Calculated properties

| crystal | symmetry | lab value | theory | Reuss-averaged bulk modulus B_R at room temperature (ML potential) [GPa] |
|---|---|---|---|---|
| orthorhombic Lu2ScPd3As3 | Amm2 | - | a learned potential, Reuss's bound at 300 K, on a structure that the potential relaxed and DFT didn't | 122.4 |
| rhombohedral Tb2Rh3In | R-3m | - | a learned potential, Reuss's bound at 300 K, on a structure that the potential relaxed and DFT didn't | 126.3 |
| orthorhombic MgFeB2 | Pnma | - | a learned potential, Reuss's bound at 300 K, on a structure that the potential relaxed and DFT didn't | 156.2 |
| hexagonal PrBr3 | P63/m | - | PET-OMat, Reuss's bound at 300 K (on a structure that the potential relaxed and DFT didn't) | 19 |
| cubic LaTe | Fm-3m | bulk modulus = 60.6 GPa | PET-OMat, Reuss's bound at 300 K, on a structure that the potential relaxed and DFT didn't | 50.9 |
| antiperovskite Ni3InN | - | - | PET-OMAD, Reuss's bound at 300 K (on a structure that the potential relaxed and DFT didn't) | 183 |
| gamma-LiFeO2 | - | LiFeO2 (disordered rock salt, Fm-3m): bulk modulus = 152.8 GPa (300 K, synchrotron powder XRD) | a learned potential, Reuss's bound at 300 K, on a structure that the potential relaxed and DFT didn't | 123.3 |
| rhombohedral KPd3TlS2 | R-3m | - | PET-OMAD, Reuss's bound at 300 K (on a structure that the potential relaxed and DFT didn't) | 23 |
| orthorhombic Pd2CdIn3 | Pmma | - | a learned potential, Reuss's bound at 300 K, on a structure that the potential relaxed and DFT didn't | 85.6 |
| cubic Ni3Ga4Al3 | Im-3m | - | a learned potential, Reuss's bound at 300 K, on a structure that the potential relaxed and DFT didn't | 108.7 |
| Hf6IrAl2 | P-62m | - | PET-MAD, Reuss's bound at 300 K, on a structure that the potential relaxed and DFT didn't | 113.1 |
| orthorhombic Sc3P | Pnma | - | a learned potential, Reuss's bound at 300 K, on a structure that the potential relaxed and DFT didn't | 76.5 |
| hexagonal CaHgGe | P-62m | - | PET-OMAD, Reuss's bound at 300 K (on a structure that the potential relaxed and DFT didn't) | 55 |
| orthorhombic DyPtGa | Pnma | - | a learned potential, Reuss's bound at 300 K, on a structure that the potential relaxed and DFT didn't | 119.7 |
| orthorhombic LuMnC2 | Pnma | - | a learned potential, Reuss's bound at 300 K, on a structure that the potential relaxed and DFT didn't | 176.4 |
| Th2PtGe2 | P63mc | - | PET-OMat, Reuss's bound at 300 K (on a structure that the potential relaxed and DFT didn't) | 90 |